At the HISS level, YSeO3F (P2_1/c, no. 14) shows a computed maximum gap around the Fermi energy of 6.668 eV and a computed energy separation between the highest filled and lowest empty states of 6.668 eV. At the sX-LDA level, a neutral zinc vacancy (site 1 of 4) in Hg2Zn4S3Se3 (P1, no. 1) (24-atom cell) (remark: doubtful: a hybrid seldom loses a moment, so this one has probably kept a false state from its start) shows a computed maximum gap around the Fermi energy of 1.500 eV, a computed energy separation between the highest filled and lowest empty states of 0.000 eV, a cell spin magnetic moment of 0.000 Bohr magnetons and a largest local spin magnetic moment μ_spin of 0.011 Bohr magnetons. According to DFT-PBEsol, Zn substituting for In in Fr2AgInCl6 (Fm-3m) (1 in 4) has a computed maximum gap around the Fermi energy of 0.885 eV and a computed energy separation between the highest filled and lowest empty states of 0.000 eV. At the DFT-HSE06 level, a neutral Ga vacancy (site 1 of 4) in CuGa5Te8 (C2) (42-atom cell) shows a computed maximum gap around the Fermi energy of 0.871 eV and a computed energy separation between the highest filled and lowest empty states of 0.000 eV. According to DFT (LDA), an oxygen-for-nitrogen substitution (next to 3 In and 1 Y) in InYAl2N4 (P3m1, no. 156) (under +3% of biaxial strain in the (0001) plane (on the ordered crystal's own axes), 6.25% O) has a computed maximum gap around the Fermi energy of 1.018 eV and a computed energy separation between the highest filled and lowest empty states of 0.000 eV. At the DD-r2SCANH level, a germanium-for-gallium substitution in SrGa2B2O7 (R32, no. 155) (12.5% Ge) shows a computed maximum gap around the Fermi energy of 4.528 eV, a computed energy separation between the highest filled and lowest empty states of 3.053 eV, a cell spin magnetic moment of 1 Bohr magnetons and a largest local spin magnetic moment μ_spin of 0.286 Bohr magnetons. Experiment gives undoped SnO2 (rutile, P42/mnm) a band gap of 3.7 eV. According to DFT-PBEsol, Mg substituting for Sn in pyrite-type SnO2 (Pa-3) (1 in 16) has a computed maximum gap around the Fermi energy of 0.913 eV and a computed energy separation between the highest filled and lowest empty states of 0.000 eV. Experiment gives CaSnO3 (R-3) a band gap of 4.4 eV (powder, optical absorption). According to DFT-r2SCAN, ilmenite-type CaSnO3 has a computed maximum gap around the Fermi energy of 3.744 eV and a computed energy separation between the highest filled and lowest empty states of 3.744 eV. According to DFT-PBEsol, MgTiF6 (Fm-3m, no. 225) has a computed maximum gap around the Fermi energy of 4.715 eV and a computed energy separation between the highest filled and lowest empty states of 4.715 eV. According to DFT-HSE06, an oxygen-for-sulfur substitution (site 3 of 3) in CaPS3 (P2_1/c, no. 14) (1 in 24) has a computed maximum gap around the Fermi energy of 4.297 eV and a computed energy separation between the highest filled and lowest empty states of 4.297 eV. According to HISS, FrHO (Cmc2_1, no. 36) has a computed maximum gap around the Fermi energy of 5.377 eV and a computed energy separation between the highest filled and lowest empty states of 5.377 eV. According to HISS, a neutral native sulfur interstitial in ordered Cd0.4Zn0.6S0.6Se0.4 (Imm2, no. 44) (30-atom cell) has a computed maximum gap around the Fermi energy of 2.513 eV and a computed energy separation between the highest filled and lowest empty states of 2.513 eV.